Compound; Symmetry; Case; Theory; Remark; Result; experiment
wurtzite aluminium antimonide; -; -; PBEsol+D3(BJ); -; theoretical energy band gap 1.1 eV; AlSb (zincblende, F-43m): band gap 1.6 eV (0 K)
Ge5Si9; #160; -1% biaxial strain in the (10-10) plane; GFN1-xTB (tight binding); -; theoretical minimum vertical band gap 0.916 eV; -
ScZn2Ge2; I4/mmm; -; DFT-r2SCAN; -; ΔHf -0.2 eV per atom; -
rubidium tetrachloroferrate(III); #123; -; DFT-PBEsol; doubtful; electron band mass 3.46 m0; -
Sr2TiNbO6; #87; -; DFT-PBEsol; -; volume per atom 12 Å³ per atom; -
LaY3O6; #146; -; vdW-DF-cx; -; theoretical minimum vertical band gap 4.532 eV; -
Na6ZnSn2; #12; +2.4% biaxial strain in the (010) plane; PET-OMat-S (machine-learned potential); -; volume per atom 30 Å³ per atom; unstrained Na6ZnSn2 (C2/m): volume 28.26 Å³/atom (293 K, diffraction)
LiAg3; #139; +0.5% biaxial strain in the (001) plane; DFT-PBEsol; -; theoretical energy band gap 0.0 eV; -
GaPSe4; I-4; -1.2% biaxial strain in the (001) plane; HSE06@PBE; -; theoretical energy band gap 2.3 eV; -
Mg3Ag4In; #166; -0.5% biaxial strain in the (0001) plane; DFT-PBEsol; -; "D(E) averaged from about 0.2 eV below to about 0.2 eV above EF 0.249 states/eV per atom; strain-induced change in total energy 0.538 meV/atom; mean in-plane stress σ∥ (positive = tensile) -0.916 GPa"; -
LiNiOF; P4/nmm; -; PBE+U; -; magnetization M 0.0 μ_B/atom; -
SnSeTe; -; 2D sheet, on the lattice of MoSeTe; PET-OMAD-S (machine-learned potential); -; lowest zone-center optical phonon frequency (negative if imaginary) 37.41 1/cm; -
211 MAX phase vanadium aluminium carbide; -; -1.2% uniaxial strain along [11-20]; SevenNet-l3i5 (machine-learned potential); -; "strain-induced change in total energy 0.930 meV/atom; tension-positive uniaxial stress -2.076 GPa"; -
In2Ga2Se3Te; #156; -1.5% biaxial strain in the (0001) plane; PET-OMat-S+D3(BJ) (machine-learned potential); -; volume per atom 28 Å³ per atom; -
CaSrZr2O6; #123; -; DFT (LDA); doubtful: it includes the strain energy of another functional's geometry; ΔHf -3.6 eV per atom; -
molybdenum mononitride; #139; -; r2SCAN+rVV10; doubtful: it includes the strain energy of another functional's geometry; energy relative to the NiAs-type phase 247.7 meV/atom; -
lithium metathiogermanate; #36; -; PBE0@PBE; -; theoretical energy band gap 4.2 eV; -
geikielite (MgTiO3); R-3; -2% biaxial strain in the (0001) plane; DFT-PBE; doubtful; reciprocal of the direction-averaged inverse hole effective mass 1.742 m0; -
cubic perovskite silver tantalate; -; -; DFT (LDA); -; electron band mass 0.33 m0; -
PtAsF; -; 2D sheet, +0.75% uniaxial strain in its plane, at right angles to a shortest lattice vector; DFT-PBEsol; -; lowest zone-center optical phonon frequency (negative if imaginary) 175.2 1/cm; -
YSc4InN6; #8; +1% biaxial strain in the (100) plane; DFT-r2SCAN; -; "strain-induced change in total energy 2.558 meV/atom; mean in-plane stress σ∥ (positive = tensile) 3.587 GPa"; -
NbSi5C6; #156; -; DFT-PBEsol; -; volume per atom 11 Å³ per atom; -
SiO2; Fd-3m; -; DFT-PBEsol; doubtful; reciprocal of the direction-averaged inverse hole effective mass 1.549 m0; -
W3MoS6Se2; #44; -2% biaxial strain in the (010) plane; DFT (LDA); doubtful; electron band mass 0.46 m0; -